DFT results

crystal  space group  system  lab value  functional  remark  result
InP  -  -  band gap 1.35 eV (cubic (-43m))  GW (G0W0@PBE)  -  calculated direct band gap 1.303 eV
NbGeO4  No. 13  -  -  DFT-PBEsol  -  density ρ 6.085 g cm⁻³; mean NN distance 1.912 angstrom; unit cell dimension a 4.595 angstrom; unit-cell parameter b 5.514 angstrom; lattice parameter c 4.945 angstrom; β (conventional cell) 90.57 deg
2H-SiC  P63mc  -  SiC (3C, F-43m): Debye temperature 1200 K (300 K)  DFT-PBEsol  -  elastic-constant Debye temperature TD 1136 K
LaWP3  No. 167  -  -  DFT-PBE  doubtful  mean density of states in a window of roughly ±0.2 eV centred on EF 0.368 states/eV per atom
ZrVC2  C2/m  +0.8% uniaxial strain along [100]  -  RPBE  -  calculated band gap 0.0 eV
KF  No. 225  at 4 GPa  -  MS2  doubtful  hole conductivity effective mass (directional harmonic mean) 2.620 m0
ScAlO3 perovskite  -  -2.4% biaxial strain in the (001) plane  unstrained ScAlO3 (Pnma): volume 9.30 Å³/atom (283 K, diffraction)  DFT-PBE  -  cell volume per atom 9 Å^3/atom
ordered In0.25Ga0.25Al0.5Sb  No. 6  -1.5% uniaxial strain along [001], other dimensions held  -  DFT-PBEsol  -  strain-induced change in total energy 2.016 meV per atom; tension-positive uniaxial stress -1.395 GPa